Calculations on Pt5SSe6Te3 in P3m1 (-1% biaxial strain in the (0001) plane) with rev-vdW-DF2 yield a volume of 21 Å³/atom.
Calculations on cubic strontium titanium oxide in Pm-3m, #221 (+2% equibiaxial strain in (111)) with rigid-ion Morse (force field) yield a volume of 12 Å³/atom. As measured, unstrained SrTiO3 (Pm-3m) has a volume of 11.85 Å³/atom (diffraction).
With rev-vdW-DF2, we obtain for Sn4SSe7 in Pm, #6 a calculated smallest direct gap of 0.473 eV.
With DFT-LDA, we obtain for CaMnO2 in C2/m, #12 (-2.4% equibiaxial strain in (001)) a largest spin moment on one atom of 4.306 μB.
Calculations on LaPd5 in P6/mmm (+1.5% biaxial strain in the (0001) plane) with PET-MAD-S 1.6 (machine-learned potential) yield an energy relative to the unstrained cell of 5.596 meV/atom and a mean in-plane stress, positive in tension of 3.153 GPa.
Calculations on Fe5CoNi4 in C2/m, #12 ([010], [001] shear strain component = +6.75%) with PET-OMat-S (machine-learned potential) yield an energy relative to the unstrained cell of 18.88 meV/atom and a shear stress of 8.024 GPa.
With GGA-PBEsol, we obtain for NbMoC2 in Pmm2, #25 (+0.5% equibiaxial strain in (001)) a density of states within about 0.2 eV of the Fermi level of 0.626 states/eV per atom, a mean Fermi velocity of 3.671 10⁵ m/s, an energy relative to the unstrained cell of 1.170 meV/atom and a mean in-plane stress, positive in tension of 3.392 GPa.
Calculations on an ultrathin sheet of BiAsSe2Te (+2% equibiaxial in-plane strain) with HSE03 (remark: doubtful) yield an ionization potential of 6.3 eV.
With rev-vdW-DF2, we obtain for SnMoSe4 in P-6m2, #187 (-1% equibiaxial strain in (0001)) a lattice constant a of 3.487 Å, a lattice constant c of 12.97 Å, a density of 6.454 g/cm³, a mean distance to the nearest neighbour of 2.653 Å, a shortest distance from Sn to its first shell of neighbours of 2.724 Å and a longest distance from Sn to its first shell of neighbours of 2.724 Å.
With GGA-PBEsol, we obtain for Ti3NbN4 in R-3m (+4.5% biaxial strain in the (0001) plane, other dimensions held) a calculated band gap of 0.0 eV.
Calculations on GaSbPAs in R3m, #160 with r2SCAN meta-GGA yield a density of 4.306 g/cm³, a mean distance to the nearest neighbour of 2.492 Å, a lattice constant a of 3.872 Å, a lattice constant c of 26.50 Å and a mean distance from the Sb site to its 4 nearest neighbours of 2.978 Å.
Calculations on Al2InGaSe6 in P-3m1, #164 with r2SCAN meta-GGA yield a density of states within about 0.2 eV of the Fermi level of 0.369 states/eV per atom.
Calculations on NbTaC2 in R-3m, #166 with GGA-PBEsol yield a volume of 11 Å³/atom.
Calculations on PbSnO2 in P4/nmm, #129 (-0.8% equibiaxial strain in (001)) with PET-OMAD-S+D3(BJ) (machine-learned potential) yield a volume of 17 Å³/atom.
Calculations on Hg4SnGeSe8 in C2, #5 ([010] axis strained uniaxially by +2.4%) with PBE+rVV10L yield a calculated band gap of 0.3 eV.
Calculations on Fe3Ni3C2 in C2, #5 ([001] axis strained uniaxially by -1.5%) with GGA-PBEsol yield a volume of 10 Å³/atom.
With WC, we obtain for Ti6BSi2 in P-62m, #189 (+0.8% equibiaxial strain in (0001)) a density of states within about 0.2 eV of the Fermi level of 0.648 states/eV per atom.
With PET-OMat-S (machine-learned potential), we obtain for Fe2CoNi in P4/mmm, #123 an elastic constant C11 of 167.5 GPa, an elastic constant C12 of 190.1 GPa, an elastic constant C13 of 134.5 GPa, an elastic constant C33 of 232.1 GPa and an elastic constant C44 of 98.41 GPa.
With MACE-MPA-0 (machine-learned potential), we obtain for In2SbAs in P-4m2 (-1.5% uniaxial strain along [001]) a lowest optical phonon at the zone centre (negative if imaginary) of 40.74 cm⁻¹.
Calculations on TiMo2SnSe8 in C2/m with optB86b-vdW yield a density of states within about 0.4 eV of the Fermi level of 0.497 states/eV per atom.
With r2SCAN meta-GGA, we obtain for sodium telluride in P6_3/mmc, #194 a bulk modulus of 22 GPa.
Calculations on Sc2BiAlO6 in P-6m2, #187 with r2SCAN meta-GGA (remark: doubtful) yield an electron effective mass of 2.31 m_e.
With GGA-PBEsol, we obtain for Co3SeSn2Te in R3m a magnetic moment of 0.1 μB/atom.
With GGA-PBE, we obtain for Ti10NiAl4Sb in I422, #97 a lattice constant a of 10.39 Å and a lattice constant c of 4.992 Å.
With GGA-PBEsol, we obtain for an ultrathin sheet of CdCu3O4 (in the CdSn3O4 lattice) a density of states within about 0.2 eV of the Fermi level of 0.395 states/eV per atom.
Calculations on scheelite-type strontium molybdate in I4_1/a, #88 ([001] axis strained uniaxially by +3%) with GGA-PBE yield a calculated smallest direct gap of 3.722 eV.
With r2SCAN+rVV10, we obtain for arsenic monosulfide in C2/c, #15 (remark: doubtful: it includes the strain energy of another functional's geometry) an energy relative to the P21/c structure of 3.02 meV/atom.
Calculations on Sn2ZrTiO6 in P4/mmm, #123 with mBJ (remark: doubtful) yield an electron effective mass of 0.91 m_e.
Calculations on PtPdGe2 in Pmn2_1, #31 (at 7.5 GPa) with GGA-PBE yield a density of states within about 0.2 eV of the Fermi level of 0.250 states/eV per atom.
Calculations on Ni3SeO6 in R3, #146 with HSEsol (remark: not the ground state) yield a largest spin moment on one atom of 1.692 μB.
With r2SCAN meta-GGA, we obtain for MgNiFe4O8 in R3m, #160 (remark: not the ground state) a lattice constant a of 5.971 Å, a lattice constant c of 14.50 Å, a density of 4.833 g/cm³ and a mean distance to the nearest neighbour of 1.955 Å.
With MACE-MPA-0 (machine-learned potential), we obtain for Mg6CuO7 in R-3m a formation energy of -2.5 eV/atom.